Experiment gives La3Ta2N6 (I4/mmm) a volume of 15.38 Å³/atom (293 K, diffraction). Calculations on La3Ta2N6 (I4/mmm) with r²SCAN yield a volume of 15.2 Å³ per atom.
Calculations on TiWC2 (P4/mmm) with GGA-PBEsol yield a volume of 10.0 Å³ per atom.
With r²SCAN, we obtain for Al3Zr6Hf2Y (No. 99) a volume of 21.4 Å³ per atom.
With r²SCAN, we obtain for Zr2Te (No. 194) a volume of 24.6 Å³ per atom.
In experiments on CuGaO2 (R-3m), the volume is 11.32 Å³/atom (diffraction). With r2SCAN+U, we obtain for 2H-CuGaO2 (P63/mmc) a volume of 10.9 Å³ per atom.
With r²SCAN, we obtain for YPa2C3 (I41/amd) a volume of 16.6 Å³ per atom.
With r²SCAN, we obtain for BeCo2ReTi2 (No. 123) a volume of 12.6 Å³ per atom.
With r²SCAN, we obtain for ZnIrY (No. 189) a volume of 18.9 Å³ per atom.
Calculations on SnCuTh (No. 194) with r2SCAN+rVV10 yield a volume of 23.5 Å³ per atom.
Calculations on AlFe10Mn4B4 (No. 115) with r²SCAN yield a volume of 10.4 Å³ per atom.
With GGA-PBEsol, we obtain for ZnTi3Hf2B8 (No. 166) a volume of 10.1 Å³ per atom.
Calculations on D019 YAl3 (P63/mmc) with r²SCAN yield a volume of 19.6 Å³ per atom.
Calculations on Fe2LaRaO5 (No. 123) with r2SCAN+U yield a volume of 14.0 Å³ per atom.
Calculations on Zr4Sc5N10 (No. 12) with r²SCAN yield a volume of 12.2 Å³ per atom.
With r²SCAN, we obtain for Co3Si6H (No. 166) a volume of 12.9 Å³ per atom.
Calculations on Hf6BSb2 (P-62m) with r²SCAN yield a volume of 19.7 Å³ per atom.
Calculations on AlTc2LuC (No. 63) with r²SCAN yield a volume of 15.2 Å³ per atom.
With r2SCAN+rVV10, we obtain for Co2Y3Te2 (No. 164) a volume of 24.2 Å³ per atom.
Calculations on CoAcSi (No. 198) with r²SCAN yield a volume of 21.1 Å³ per atom.
Calculations on VTa8Ti (No. 166) with r²SCAN yield a volume of 17.6 Å³ per atom.
With r²SCAN, we obtain for Ge2Si2O7 (No. 15) a volume of 15.1 Å³ per atom.
With r2SCAN+rVV10, we obtain for In3ClF2 (No. 129) a volume of 22.3 Å³ per atom.
Calculations on NbHf3N (No. 221) with r²SCAN yield a volume of 17.6 Å³ per atom.
Calculations on Ga3AgLu2 (No. 156) with r²SCAN yield a volume of 19.7 Å³ per atom.
In the lab, SO2 (Aea2) shows a volume of 18.45 Å³/atom (143 K, diffraction). Calculations on SO2 (Aea2) with r2SCAN+rVV10 yield a volume of 17.0 Å³ per atom.
Calculations on BeIn4Ga2F8 (I-4m2) with r2SCAN+rVV10 yield a volume of 19.4 Å³ per atom.
Calculations on HoPtBe (Pnma) with r²SCAN yield a volume of 17.0 Å³ per atom.
With r²SCAN, we obtain for Zr9O10 (No. 62) a volume of 12.6 Å³ per atom.
Calculations on Nb2LuRb2CsO8 (No. 164) with r²SCAN yield a volume of 18.9 Å³ per atom.
With r2SCAN+rVV10, we obtain for Be2SiC2 (No. 137) a volume of 8.2 Å³ per atom.
Calculations on CoTaSi (No. 62) with r²SCAN yield a volume of 13.0 Å³ per atom.
With r2SCAN+U, we obtain for CuLa3O6 (No. 10) a volume of 14.9 Å³ per atom.